Computed values

Within DFT (PBEsol), Hg2O (space group P21/c) is found to have a net magnetization of 0.00 μB/atom.

Within r2SCAN+rVV10, 2H-niobium(IV) sulfide is found to have a transport spin polarization for the optimal current direction of 0.0 %, a largest altermagnetic band splitting of 0.00 eV and an average AM spin splitting of 0.000 eV.

Within r2SCAN+rVV10, Rb2SnO2 (space group P2_12_12_1) is found to have a calculated direct band gap of 2.53 eV.

Within DFT (PBE), TbCoSi2 (space group Cmcm) is found to have a bulk modulus of 126 GPa.

Within hybrid DFT (HSE06), Sb2Te2S (space group P-3m1) is found to have a calculated energy band gap of 0.54 eV.

LiTl2GaF6 (space group Fm-3m) was studied in hybrid DFT (HSE06), where its volume per atom equals 14.3 Å³/atom.

Zn4Te3S (space group P-43m) was studied in a fit to the RPA's screening (on r2SCAN's bands), where its range-separation parameter of the model dielectric function equals 1.20 Å⁻¹.

ErPt2Si2 (space group P4/nmm) was studied in DFT (PBE), where its volume per atom equals 17.2 Å³/atom.

(C4H8O2)(Br2)2 (space group C2/m) was studied in r2SCAN+D4, where its density equals 2.08 g/cm3 and its decomposition energy (negative if stable) equals 273 meV per atom.

GdPt8Sn (space group Amm2) was studied in DFT (r2SCAN), where its net magnetization equals 0.70 μB/atom.

In the lab, CsCN (Pm-3m) shows a formation enthalpy of -121 kJ/mol, or -0.418 eV/atom (298.15 K). Within DFT (PBE), caesium cyanide (CsCN) (space group R3m) is found to have a heat of formation of -0.25 eV per atom.

Within DFT (r2SCAN), RbCrMo2O8 (space group P-3) (remark: the magnetic order is undecided) is found to have a largest site-resolved magnetic moment of 2.33 Bohr magnetons, a μ0M of 0.00 T and an energy of the lowest non-ferromagnetic order relative to the ferromagnetic state of 0.0 meV per magnetic atom.

Within PBEsol+U+V, Li2MnSiO4 (space group Pmn21) (element: Mn) is found to have a mean Hubbard parameter U from linear-response calculations of 6.44 eV, a metal–ligand Hubbard ⟨V⟩ (LR) of 0.98 eV and a d character of the VBM (PBEsol+U+V) of 21 %.

Na2Hg3S4 (space group Ibam) was studied in r2SCAN+rVV10, where its volume per atom equals 23.8 Å³/atom.

Na2HgS2 (space group I4/mmm) was studied in DFT (r2SCAN), where its volume per atom equals 36.1 Å³/atom.

Within hybrid DFT (HSE06), Ag2Sn2Te3 (space group R-3m) is found to have a calculated energy band gap of 0.76 eV.

HfTaCo6Be2B2 (space group P6/mmm) was studied in DFT (r2SCAN), where its net magnetization equals 0.00 μB/atom.

K2Co(CO3)2 (space group I-42d) was studied in r2SCAN+rVV10, where its largest site-resolved magnetic moment equals 2.40 Bohr magnetons, its μ0M equals 0.00 T and its energy of the lowest non-ferromagnetic order relative to the ferromagnetic state equals -6 meV per magnetic atom.

Measurements on La2O2S (P-3m1) find a volume of 19.70 Å³/atom (diffraction). Within DFT (r2SCAN), lanthanum oxysulphide (La2O2S) (space group Pnnm) is found to have a volume per atom of 19.9 Å³/atom.

Within DFT (r2SCAN), mercury difluoride (HgF2) (space group I-42d) is found to have a net magnetization of 0.00 μB/atom.

Within r2SCAN+rVV10, HeAlF3 (space group P-62m) is found to have a net magnetization of 0.00 μB/atom.

As measured, Co0.25Ni0.75 (alloy, fcc, Fm-3m) has a saturation moment per atom of 0.876 μB (298 K). L12-ordered CoNi3 was studied in DFT (PBE), where its net magnetization equals 0.93 μB/atom.

LiGaSi2O6 (space group Cc) was studied in DFT (r2SCAN), where its ε(0) equals 3.6.

Within DFT (r2SCAN), MgZrIn3 (space group P4/mmm) is found to have a density of 6.94 g/cm3, a decomposition energy (negative if stable) of 20 meV per atom, an E_coh per atom of 3.19 eV per atom and a total density of states (TDOS) at EF of 0.44 per eV per atom.